Computed values

According to r2SCAN+D3(BJ)-ATM, K2CdSnS4 (C2) (+1.6% uniaxial strain along [010]) has a volume of 28 Å³ per atom. According to GGA-PBEsol, AuRu$_{2}$Sc$_{3}$ (Cmmm) has a volume of 17 Å³ per atom. According to GGA-PBEsol, Nb (Fddd) (+0.75% biaxial strain parallel to (010)) has a volume of 18 Å³ per atom. In experiments on unstrained Nb (Im-3m), the volume is 18.56 Å³/atom (diffraction). According to r²SCAN, NiMo$_{3}$Ta$_{2}$ (R$\bar{3}$m) has a volume of 16 Å³ per atom. According to GGA-PBEsol, ScGaSb2S6 (Pm) has a volume of 24 Å³ per atom. According to GGA-PBEsol, TlIn$_{2}$RbSe$_{4}$ (P$\bar{6}$m2) (+2% biaxial strain parallel to (10$\bar{1}$0)) has a volume of 28 Å³ per atom. At the PET-OMat-S (machine-learned potential) level, HfMgN$_{2}$ (I4$_{1}$/amd) (uniaxial [100] strain of +2.4%) shows a volume of 11 Å³ per atom. At the HSE06+D3(BJ) level, V$_{2}$S (P4/nmm) shows a volume of 13 Å³ per atom. According to HSEsol, Cu$_{3}$N (Pm$\bar{3}$m) has a volume of 13 Å³ per atom. Measurements on it find a volume of 13.87 Å³/atom (diffraction). According to HSE06, akimotoite (MgSiO$_{3}$) (R$\bar{3}$) has a volume of 9 Å³ per atom. When it is measured, the volume is 8.75 Å³/atom (diffraction). According to HSE06, ordered In$_{0.6}$Al$_{0.4}$As (R3m) has a volume of 26 Å³ per atom. According to GGA-PBEsol, Cu$_{4}$AgTa (F$\bar{4}$3m) has a volume of 13 Å³ per atom. According to PET-MAD-S 1.6 (machine-learned potential), AlBN$_{2}$ (P$\bar{4}$m2) (+0.75% biaxial strain parallel to (110)) has a volume of 8 Å³ per atom. According to r²SCAN, AlGa$_{2}$Sb$_{3}$ (P6$_{3}$mc) has a volume of 29 Å³ per atom. At the GGA-PBEsol level, Zr$_{2}$Ru$_{3}$Si (P$\bar{3}$m1) shows a volume of 15 Å³ per atom. According to GGA-PBEsol, SnLiCsBr$_{4}$Cl$_{2}$ (C2) has a volume of 35 Å³ per atom. At the N12 level, Pt$_{2}$NiNb (Pmmn) shows a volume of 14 Å³ per atom. According to rVV10, C2H3AgClN (P21/m) (at 4.5 GPa) has a volume of 11 Å³ per atom. According to HSE06, LaAl$_{2}$Ca (Fm$\bar{3}$m) has a volume of 26 Å³ per atom. According to SevenNet-0 (machine-learned potential), K$_{3}$Rb$_{3}$OS$_{2}$ (Fmm2) has a volume of 30 Å³ per atom. At the HSE06 level, Mg2Ni3PdAl2 (I4mm) shows a volume of 13 Å³ per atom. According to PET-OMat-S (machine-learned potential), Ag$_{2}$GdSi$_{2}$ (I4/mmm) has a volume of 19 Å³ per atom. According to r²SCAN, Ag$_{2}$MgSiS$_{4}$ (I$\bar{4}$2m) has a volume of 22 Å³ per atom. At the HSE03 level, MgSiF$_{6}$ (R$\bar{3}$) shows a volume of 12 Å³ per atom. According to vdW-DF2, RhV (Cmmm) has a volume of 15 Å³ per atom. As measured, RhV (P4/mmm) has a volume of 13.58 Å³/atom (diffraction). At the PET-OMat-S (machine-learned potential) level, TiGeO$_{4}$ (I$\bar{4}$m2) (-1% biaxial strain parallel to (001)) shows a volume of 11 Å³ per atom. According to SG4, Ag$_{2}$Na$_{2}$Br$_{3}$I (P4/mmm) has a volume of 26 Å³ per atom. According to PET-OMat-S (machine-learned potential), PtCoO2 (R-3m) (at 10 GPa) has a volume of 10 Å³ per atom. At the SevenNet-l3i5 (machine-learned potential) level, MnTiBa$_{2}$Se$_{6}$ (P$\bar{3}$m1) (remark: not the ground state) shows a volume of 26 Å³ per atom. According to r²SCAN, PdRb$_{2}$H$_{6}$ (Fm$\bar{3}$m) (uniaxial [110] strain of -1.6%) has a volume of 17 Å³ per atom. According to HSE12, Rh$_{2}$MgSi (Fm$\bar{3}$m) has a volume of 13 Å³ per atom. At the r²SCAN level, ordered Sn$_{0.2}$Ge$_{0.7}$Si$_{0.1}$ (P1) shows a volume of 25 Å³ per atom.